Ca3PbSe4 (calcium lead selenide) in I4/mmm was studied in DFT-r2SCAN, where its calculated energy band gap equals 1.70 eV.
Within DFT-PBEsol, Pd7Ge (palladium germanide) in Fm-3m is found to have a formation enthalpy of -0.22 eV/atom.
intermetallic CaAu2Sn7 in I4/mmm (uniaxial [001] strain of +1.5%) was studied in DFT-PBEsol, where its electronic density of states near the Fermi level (within about 0.2 eV) equals 0.480 states/eV per atom and its uniaxial stress (tension positive) equals 0.244 GPa.
Within DFT-PBEsol, intermetallic Mn3Co3Ni2 in Immm is found to have an electronic density of states near the Fermi level (within about 0.2 eV) of 1.097 states/eV per atom, a spin polarization near EF of 33.73 % and a largest single-site spin moment (m_max) of 2.638 μ_B.
Within DFT-PBEsol, Co3Ge2S2 in R-3m (shear strain of +6.75% between the [0001] and [1-100] directions) is found to have a net magnetization of 0.05 μ_B/atom.
Within PBEsol+SOC, CsRb2MnO4 (cesium rubidium manganese oxide) in I-42m is found to have a largest single-site spin moment (m_max) of 1.572 μ_B and a maximum absolute site-resolved orbital moment m_orb of 0.033 μ_B.
Mg4SnSiO8 in P3m1 (uniaxial [1-100] strain of -2%) was studied in DFT-PBEsol, where its volume per atom equals 11.2 A^3/atom.
Within DFT-PBEsol, Cs2InI5 (cesium indium iodide) in P4/mmm is found to have a C33 of 31.02 GPa, a C44 of 1.57 GPa, a Poisson's ratio (Voigt–Reuss–Hill average) of 0.343, a longitudinal wave speed cL in a polycrystal of 1.808 km/s, an isotropic aggregate VS of 0.884 km/s and a Debye temperature derived from elastic moduli of 80.86 K.
cinnabar (HgS) in P3221 (-1.5% biaxial strain in the (11-20) plane) was studied in SevenNet-0+D3(BJ) (machine-learned potential), where its E_strained − E_unstrained equals 1.728 meV/atom and its mean biaxial stress (tension positive) equals -0.773 GPa.
TaMoC2 (tantalum molybdenum carbide) in P-6m2 was studied in DFT-r2SCAN, where its mass per unit volume equals 11.47 g/cc, its mean nearest-neighbor separation equals 2.212 angstrom, its a equals 2.974 angstrom, its c lattice constant equals 5.688 angstrom and its ⟨d⟩ from the Ta site to its 6 NNs equals 2.266 angstrom.
TiV2Co in Immm was studied in MACE-MPA-0 (machine-learned potential), where its shear modulus (VRH average) equals 50.37 GPa, its Young's modulus (Voigt–Reuss–Hill average) equals 137.0 GPa, its Poisson's ratio (Voigt–Reuss–Hill average) equals 0.360, its longitudinal wave speed cL in a polycrystal equals 5.955 km/s, its isotropic aggregate VS equals 2.785 km/s and its Debye temperature derived from elastic moduli equals 393.6 K.
When CoCl2 (rhombohedral, R-3m) is measured, the ordered moment is 3.1 μB (for Co, neutron diffraction). CoCl2 in P-3m1 was studied in DFT (LDA), where its largest single-site spin moment (m_max) equals 2.377 μ_B and its total energy with respect to the R-3m structure equals -0.72 meV/atom.
Within PET-OMat-S (machine-learned potential), AgCo4MnSe8 (silver cobalt manganese selenide) in F-43m is found to have a formation enthalpy of -0.30 eV/atom.
V6NO in R-3 was studied in PET-OMat-S (machine-learned potential) (remark: doubtful: the cell is unstable against strain in DFT), where its C44 equals 57.81 GPa, its Poisson's ratio (Voigt–Reuss–Hill average) equals 0.206, its longitudinal wave speed cL in a polycrystal equals 5.162 km/s, its isotropic aggregate VS equals 3.142 km/s and its Debye temperature derived from elastic moduli equals 435.5 K.
C2H8MnN2O4Te2 in P21/c (at 8 gigapascals) was studied in DFT-HSE06, where its largest single-site spin moment (m_max) equals 4.289 μ_B.
Within DFT-HSE06, Ru2IrO6 (ruthenium iridium oxide) in P-3m1 is found to have a formation enthalpy of -0.69 eV/atom.
In the lab, PbO (Pbcm) at ambient pressure shows a volume of 19.30 Å³/atom (diffraction). beta-PbO in Pbcm (at 1 GPa) was studied in rev-vdW-DF2, where its volume per atom equals 18.9 A^3/atom.
Zr6GaP2 (zirconium gallium phosphide) in P-62m was studied in DFT-r2SCAN, where its a equals 7.261 angstrom, its c lattice constant equals 3.817 angstrom, its mass per unit volume equals 6.470 g/cc, its mean nearest-neighbor separation equals 2.764 angstrom, its shortest Ga–neighbor distance in the first coordination shell equals 2.674 angstrom and its distance from Ga to its farthest first-shell neighbor equals 3.003 angstrom.
LiOsCl6 (lithium osmium chloride) in R-3m (at 1 gigapascals) was studied in DFT-PBEsol (remark: doubtful: the cells may be in different spin or electronic states, so their differences needn't come from the stated change), where its net magnetization equals 0.37 μ_B/atom.
Within MS-B86bl, WAlO4 (tungsten aluminum oxide) in Immm (at 20 gigapascals) (remark: doubtful: the cells may differ in a second way, such as a distortion that only some of them made, so their differences needn't come from the stated change) is found to have an electronic density of states near the Fermi level (within about 0.4 eV) of 0.466 states/eV per atom.
Within DFT-r2SCAN, Zr2InN (zirconium indium nitride) in P63/mmc (+1.6% isotropic strain within the (0001) plane) is found to have an electronic density of states near the Fermi level (within about 0.2 eV) of 0.424 states/eV per atom and a mean biaxial stress (tension positive) of 3.746 GPa.
intermetallic URhAl in P-62m ([0001] axis strained by +2.25%, remaining dimensions unchanged) was studied in DFT-PBEsol, where its mean nearest-neighbor separation equals 2.709 angstrom, its shortest Al–neighbor distance in the first coordination shell equals 2.628 angstrom and its distance from Al to its farthest first-shell neighbor equals 3.263 angstrom.
Within HSEsol, HfZrVTe6 (hafnium zirconium vanadium telluride) in Cm (collinear AFM, moments changing sign from one (110) plane to the next) is found to have a largest single-site spin moment (m_max) of 2.027 μ_B.
Gd6GeTe3Se2 in C2/m was studied in DFT-PBEsol (remark: not the ground state), where its formation enthalpy equals -1.58 eV/atom.
MgRhCo2C (magnesium rhodium cobalt carbide) in P4/mmm was studied in SevenNet-0 (machine-learned potential), where its shear modulus (VRH average) equals 59.94 GPa, its Young's modulus (Voigt–Reuss–Hill average) equals 160.6 GPa, its C11 equals 271.9 GPa, its C12 equals 108.7 GPa, its C13 equals 101.3 GPa and its C33 equals 340.7 GPa.
Co8Pd3 in C2/m was studied in EAM (force field) (remark: without LO-TO splitting), where its highest-frequency Γ mode without LO–TO splitting equals 267 cm^-1.
Within DFT-HSE06, Cu2HPS4 in P1 is found to have a calculated Eg^dir of 2.466 eV.
Within MACE-MPA-0 (machine-learned potential), Pb7S2Se2Te3 in R-3m (remark: without LO-TO splitting) is found to have a highest-frequency Γ mode without LO–TO splitting of 227 cm^-1.
intermetallic Fe7Sn in I4/mmm (uniaxial [001] strain of -3%) was studied in AM05, where its electronic density of states near the Fermi level (within about 0.2 eV) equals 0.974 states/eV per atom, its spin polarization near EF equals -8.60 % and its largest single-site spin moment (m_max) equals 2.447 μ_B.
Within DFT (LDA), Mg2CdZnTe4 (magnesium cadmium zinc telluride) in C2 (remark: doubtful: it includes the strain energy of another functional's geometry) is found to have an energy relative to the P-4m2 ordering of -3.928 meV/atom.
Na2AlScTe4 (sodium aluminum scandium telluride) in P2/m was studied in DFT-HSE06, where its formation enthalpy equals -1.05 eV/atom.
La4InSbSe2 in P2/m was studied in DFT (LDA) (remark: doubtful: it includes the strain energy of another functional's geometry), where its formation enthalpy equals -1.41 eV/atom.